{"formula": "BaP10", "sg": "Cmc2_1, No. 36", "xc": "HSE06 hybrid DFT", "calculated direct gap Eg^dir [eV]": 2.03}
{"formula": "Lu8Si4O19(O2)", "sg": "P1, No. 1", "xc": "PBE0", "calculated direct gap Eg^dir [eV]": 6.90, "mass density [g/cm^3]": 7.26, "energy relative to competing phases [meV atom⁻¹]": 40}
{"formula": "ZnNi4O8", "sg": "R-3m", "xc": "HSE06 hybrid DFT", "calculated direct gap Eg^dir [eV]": 1.57, "mass density [g/cm^3]": 5.19, "energy relative to competing phases [meV atom⁻¹]": 190}
{"formula": "MgIn10Se10S6", "sg": "R3m, No. 160", "xc": "r2SCAN meta-GGA", "calculated direct gap Eg^dir [eV]": 0.55}
{"formula": "W3SeS5", "sg": "C2/m, No. 12", "xc": "HSE06+D3", "calculated direct gap Eg^dir [eV]": 1.73, "calculated Eg (with SOC) [eV]": 1.16, "mass density [g/cm^3]": 8.51, "energy relative to competing phases [meV atom⁻¹]": 1}
{"formula": "MgSeO3·3H2O", "sg": "P213", "xc": "r2SCAN meta-GGA", "calculated direct gap Eg^dir [eV]": 5.62}
{"formula": "Cu(N2)(AsF6)", "sg": "P2_12_12_1, No. 19", "xc": "HSE06 hybrid DFT", "calculated direct gap Eg^dir [eV]": 4.49, "calculated Eg (with SOC) [eV]": 4.45}
{"formula": "GdSn2TaV8O28", "sg": "P2_1/c, No. 14", "xc": "HSE06 hybrid DFT", "calculated direct gap Eg^dir [eV]": 4.02}
{"formula": "KHC2O", "sg": "P-1, No. 2", "xc": "HSE06 hybrid DFT", "calculated direct gap Eg^dir [eV]": 0.51}
{"formula": "Pb2InTe2I", "sg": "Cmcm, No. 63", "xc": "HSE06 hybrid DFT", "calculated direct gap Eg^dir [eV]": 0.57}
{"formula": "Ga2Al2GeSb2Te", "sg": "C2, No. 5", "xc": "r2SCAN+rVV10", "calculated direct gap Eg^dir [eV]": 1.11}
{"formula": "YInS2", "sg": "C2, No. 5", "xc": "HSE06 hybrid DFT", "calculated direct gap Eg^dir [eV]": 1.14}
{"formula": "La2Te3O12", "sg": "P2_1/c, No. 14", "xc": "HSE06 hybrid DFT", "calculated direct gap Eg^dir [eV]": 3.38, "mass density [g/cm^3]": 5.91}
{"formula": "ordered BeTe0.25Se0.75", "sg": "I-42m, No. 121", "xc": "HSE06 hybrid DFT", "calculated direct gap Eg^dir [eV]": 3.09, "calculated Eg (with SOC) [eV]": 2.88}
{"formula": "beta-Y2Si2O7", "xc": "HSE06 hybrid DFT", "calculated direct gap Eg^dir [eV]": 6.60}
{"formula": "BN", "sg": "P6_3/mmc, No. 194", "expt.": "BN (hexagonal (layered), P63/mmc): smallest direct gap = 6.42 eV (film, 300 K, photocurrent excitation spectroscopy)", "xc": "HSE06 hybrid DFT", "calculated direct gap Eg^dir [eV]": 5.42}
{"formula": "KAlSiO4", "sg": "I-4, No. 82", "xc": "HSE06 hybrid DFT", "calculated direct gap Eg^dir [eV]": 6.45}
{"formula": "BaLuCuSe3", "sg": "Cmcm", "xc": "HSE06 hybrid DFT", "calculated direct gap Eg^dir [eV]": 2.09}
{"formula": "KCuIr2S4", "sg": "P-3m1, No. 164", "xc": "HSE06 hybrid DFT", "calculated direct gap Eg^dir [eV]": 2.45, "calculated Eg (with SOC) [eV]": 2.22}
{"formula": "Y2O2(O2)", "sg": "C2/m, No. 12", "xc": "HSE06 hybrid DFT", "calculated direct gap Eg^dir [eV]": 5.96, "calculated Eg (with SOC) [eV]": 5.80}
{"formula": "CaMgW2O8", "sg": "C2/m", "xc": "HSE06 hybrid DFT", "calculated direct gap Eg^dir [eV]": 5.95, "mass density [g/cm^3]": 5.08, "energy relative to competing phases [meV atom⁻¹]": 58}
{"formula": "PbBe3O4", "sg": "P-62c, No. 190", "xc": "HSE06 hybrid DFT", "calculated direct gap Eg^dir [eV]": 4.48}
{"formula": "Sr2MgN2", "sg": "I4/m, No. 87", "xc": "HSE06 hybrid DFT", "calculated direct gap Eg^dir [eV]": 0.17}
{"formula": "Li3CdAsSe", "sg": "R-3m", "xc": "HSE06 hybrid DFT", "calculated direct gap Eg^dir [eV]": 1.78}
{"formula": "LiBaLaWO6", "sg": "P31c", "xc": "HSE06 hybrid DFT", "calculated direct gap Eg^dir [eV]": 5.00, "mass density [g/cm^3]": 6.69, "energy relative to competing phases [meV atom⁻¹]": 51}
{"formula": "KNaLa2V2O8", "sg": "P2_1/m, No. 11", "xc": "HSE06 hybrid DFT", "calculated direct gap Eg^dir [eV]": 2.52}
{"formula": "SrCaHf2O6", "sg": "R-3", "xc": "HSE06 hybrid DFT", "calculated direct gap Eg^dir [eV]": 6.50}
{"formula": "Si5As6O25", "sg": "P1, No. 1", "xc": "HSE06 hybrid DFT", "calculated direct gap Eg^dir [eV]": 4.83}
{"formula": "Na3SbO", "sg": "C2/m, No. 12", "xc": "HSE06 hybrid DFT", "calculated direct gap Eg^dir [eV]": 1.59, "calculated Eg (with SOC) [eV]": 1.36}
{"formula": "NaLaCo2O5", "sg": "P21/m", "case": "no spin", "xc": "r2SCAN+U", "calculated direct gap Eg^dir [eV]": 2.79}
{"formula": "Nb2O5", "sg": "C2", "expt.": "Nb2O5 (orthorhombic, Pbam): band gap = 3.5 eV", "xc": "r2SCAN meta-GGA", "calculated direct gap Eg^dir [eV]": 1.60}
{"formula": "K2CuP", "sg": "Cmcm", "xc": "HSE06 hybrid DFT", "calculated direct gap Eg^dir [eV]": 1.99}